Computed values

Within GGA-PBEsol, a sheet of SnSSe (-0.8% biaxial strain in its plane) (remark: doubtful) is found to have a valence band maximum below the vacuum level of 6.21 eV.
the hafnium tin oxide Hf2SnO6 (P-3m1) was studied in GGA-PBEsol, where its crystallographic density Dx equals 9.782 g/cm^3, its mean nearest-neighbour (NN) spacing equals 2.180 angstrom, its unit-cell edge length a equals 3.543 angstrom, its c lattice constant equals 8.926 angstrom and its mean distance d_avg of the 8 nearest atoms from the Sn site equals 2.196 angstrom.
Within r²SCAN, Na4CoP2O8 (P-1) is found to have a theoretical k-mesh bandgap (can be wider than the actual bandgap, values under 0.1 eV given as 0) of 1.78 eV.
Within Stillinger-Weber (force field), Cd2ZnS2Se (I-4m2) is found to have a mean atomic volume of 23.9 Å3/atom.
Within EAM (force field), MoTaW2 intermetallic (P4/mmm) is found to have a mean atomic volume of 16.3 Å3/atom.
HfZrO4 (I41/a) was studied in r²SCAN, where its average electron effective mass equals 0.90 m₀.
Within GGA-PBEsol, ordered LiTa0.5Nb0.5O3 (R-3) (-0.8% equibiaxial strain in (0001)) is found to have an average electron effective mass of 0.62 m₀.
A free-standing 2D crystal of gallium telluride GaTe was studied in r²SCAN, where its valence band maximum below the vacuum level equals 5.52 eV.
Within r²SCAN, the titanium silicide TiSi (Cmmm) is found to have a density of electronic states g(E) within roughly 0.2 eV on either side of the Fermi level of 0.538 states/eV per atom and a ⟨vF⟩ of 4.816 10⁵ m/s.
Within GGA-PBE, ordered Mg0.5Cd0.5S0.625Se0.375 (R3m) is found to have a direction-averaged hole mass mh (harmonic mean) of 0.449 m₀.
Within GGA-PBEsol, Co2NiFe (I4/mmm) is found to have a crystallographic density Dx of 9.120 g/cm^3, a mean nearest-neighbour (NN) spacing of 2.461 angstrom, a unit-cell edge length a of 3.480 angstrom, a c lattice constant of 6.987 angstrom and a mean distance d_avg of the 12 nearest atoms from the Fe site of 2.464 angstrom.
Within GGA-PBE, layered LiCoO2 (R-3m) is found to have a mean atomic volume of 8.2 Å3/atom. When it is measured, the volume is 8.06 Å³/atom (diffraction).
ScVMo2 intermetallic (P2/m) (+3% equibiaxial strain in (010)) was studied in GGA-PBEsol, where its longest V bond length in the first coordination shell equals 3.281 angstrom and its lattice strain perpendicular to the (010) planes equals -3.412 %.
Within GGA-PBE, ordered AlP0.5As0.5 (R3m) (-1.5% axial strain in the [11-20] direction) is found to have a strain-induced change in total energy of 1.852 meV/atom and a tension-positive uniaxial stress of -1.768 GPa.
Au2CuAl intermetallic (I-4m2) was studied in PET-MAD-S 1.6 (machine-learned potential), where its arithmetic mean of the Voigt and Reuss shear moduli equals 22.50 GPa, its E_VRH equals 64.02 GPa, its c11 equals 160.9 GPa, its c12 equals 150.8 GPa, its c13 equals 107.3 GPa and its c33 equals 190.1 GPa.
Within GGA-PBE, the magnesium tin arsenide MgSnAs2 (R3m) (-0.75% axial strain in the [11-20] direction) is found to have a theoretical band gap Eg of 0.00 eV.